Calculated properties

formula, symmetry, case, measured, method, remark, computed VBM–CBM gap [eV]
ordered MgAu₂Al₀.₅Ga₀.₅, P-3m1, "superlattice, 1/1 stacking", -, WC, -, 0.00
SnMgSeTe, P6₃mc, -, -, r2SCAN0, -, 2.00
CoNiPdInSb, Pmc21, 2 + 2 superlattice, -, GAM, -, 0.00
MnMoCo₂Ni₄, P4/mmm, "superlattice, 2/2 stacking", -, rSCAN, -, 0.00
TiSnSe₂S₂, Cm, "superlattice, 1/1 stacking", -, HSE06+D3(BJ), -, 0.00
CdI2-type silicon(IV) sulfide, -, -, -, DD-RSH-CAM, -, 2.61
MgZrCo4, F-43m, -, -, HISS, -, 0.00
BaNiS₃, P6₃/mmc, -, -, r²SCAN, -, 0.00
Zr3Ta3AlIr, R32, 2 + 2 superlattice, -, HSE, -, 0.00
MgZnPN3, Cm, 2 + 2 superlattice, -, r2SCANh, -, 4.30
ordered Ba₀.₅Ca₀.₅CuAs₀.₅Sb₀.₅, Pmm2, "superlattice, 2/2 stacking", -, HSE, -, 0.33
ruthenium oxide, P4₂/mnm, -, "band gap 0 eV (a metal, no gap)", r²SCAN, -, 0.00
SnPbTe₂, P4/mmm, "superlattice, 1/1 stacking", -, TPSS, doubtful: the gap is so narrow that the bands may be crossed or inverted, 0.11
MgSnSb₂, I-42d, -, -, HSE, -, 0.98
VCoSiGe, P21/m, 2 + 2 superlattice, -, HSE, -, 0.00
ordered PtSn₀.₅Ge₀.₅O, Pc, "superlattice, 2/2 stacking", -, LAK, -, 1.21
TaTi, Pmmm, "superlattice, 1/1 stacking", -, vdW-DF-cx, -, 0.00
HfFeAg₄, F-43m, -, -, HISS, -, 0.00
titanium(IV) selenide, Fd-3m, -, "TiSe2 (1T, normal (undistorted) phase, P-3m1): band gap 0.08 eV (single crystal, ARPES)", GFN1-xTB (tight binding), -, 0.00
AgCuCoSn, Pmmm, -, -, HISS, -, 0.00
CoNi₃Al₂, Cm, -, -, PBEsol+DMFT, -, 0.00
ScInN2, Pmm2, 3 + 3 superlattice, -, GGA-PBEsol, -, 1.07
ordered AmOBr₀.₅Cl₀.₅, P2₁/m, "superlattice, 2/2 stacking", -, TM, doubtful, 0.00
ordered Ba₀.₂₅Sr₀.₇₅InP, I4mm, -, -, HISS, -, 0.00